Simulation summary

At the r²SCAN level, LaRh3B2 (No. 191) shows a density of states within about 0.4 eV of the Fermi level of 0.420 states/eV per atom.
At the PBE level, YIn2N3 (No. 63) shows a density of 6.274 g/cm³, a mean distance to the nearest neighbour of 2.209 Å, a lattice constant a of 11.61 Å, a lattice constant b of 6.675 Å, a lattice constant c of 4.928 Å and a mean distance from In to its 5 nearest neighbours of 2.309 Å.
According to PBE, neutral As on the Ni site (AsNi) in Ni2AsSb (No. 187) (pure-element reservoirs, 32-atom supercell) has a formation energy of 1.94 eV.
According to r²SCAN, AgReO4 (I41/a) has a volume of 13.9 Å³/atom. In the lab, AgReO4 (I41/a) shows a volume of 14.18 Å³/atom (297 K, diffraction).
At the PBE level, Pb substituting for Al in InAl3As4 (P-43m) (1 in 12) shows a calculated widest gap near the Fermi level of 0.521 eV and a calculated gap between filled and empty levels of 0.000 eV.
At the LDA level, a freestanding sheet of Janus SnSSe (thickness 1 layer) (remark: doubtful) shows an electron affinity of 5.34 eV.
At the PBEsol level, the (100) face of Ga2AlP3 (No. 44) (5.8 Å thick layer) shows an electron affinity of 5.15 eV.
At the r²SCAN level, the (100) face of AlSb (No. 63) (5.5 Å thick layer) shows an electron affinity of 4.64 eV. Experiment gives AlSb (zincblende, F-43m) an electron affinity of 3.6 eV (300 K).
At the r2SCAN+rVV10 level, a freestanding sheet of alpha-SnO (No. 129) (3 ML) shows an electron affinity of 3.84 eV. Experiment gives SnO (P4/nmm) an electron affinity of 3.8 eV (printed film about 4 nm thick, UPS).
At the PBEsol level, the (100) surface of In2AlSb3 (I-4m2) (6.8 Å film) shows a surface energy of 0.52 J/m2.
According to LDA, MgZnAl4O8 (No. 216) has a volume of 9.2 Å³/atom.
At the revPBE level, the (110) face of Fe2PtPd (No. 47) (8.7 Å thick layer) shows a magnetic moment of 1.68 μB/atom.
At the PBEsol level, the (11-20) surface of SnSi2Ge3 (P3m1) (4.1 Å film, hydrogen-capped) shows a surface energy relative to the bulk and H2 molecules of 0.250 J/m².
At the HSE06@PBE level, a sheet of InSbSe3 (R3m) (1 layer) (remark: doubtful) shows an ionization potential of 5.53 eV.
At the HSE06 level, a (11-20) surface slab of ScInN2 (slab thickness of about 7 Å) shows an ionization potential of 5.24 eV.
At the PBE+D2 level, the (010) face of CdV2O6 (No. 12) (7.2 Å thick layer) shows an electron affinity of 4.63 eV.
According to PET-OMAD-S (machine-learned potential), the (110) face of fluorite-type Al2Cu (4.1 Å thick layer) has a surface energy of 1.38 J/m2.
According to PBE, the (110) face of Fe2CoNi (No. 47) (8.2 Å thick layer) has a work function of 4.83 eV.
At the SevenNet-l3i5 (machine-learned potential) level, InGaAl2O6 (Cm) shows an elastic Debye temperature of 535.0 K.
According to r²SCAN, the (001) face of rock-salt MgSe (No. 225) (10.9 Å thick layer) has a mean distance to the nearest neighbour of 2.671 Å, a distance between the film's outermost nuclei of 8.402 Å and a shortest distance between two atoms of 2.615 Å.
At the r2SCAN+rVV10 level, a freestanding sheet of InGaS2 (No. 160) (2 ML) (remark: doubtful) shows an electron affinity of 4.12 eV.
At the MACE-MPA-0 (machine-learned potential) level, the (110) face of fergusonite YNbO4 (No. 15) (14.4 Å thick layer) shows a surface energy of 1.08 J/m2.
At the r²SCAN level, Pt substituting for Au (PtAu) in beta-Ti3Au (No. 223) (1 of 8 replaced) shows a substitution energy of -1.22 eV.
According to optB88-vdW, the (11-20) face of anti-CdCl2-type Cs2O (4.1 Å thick layer) has an ionization potential of 2.34 eV.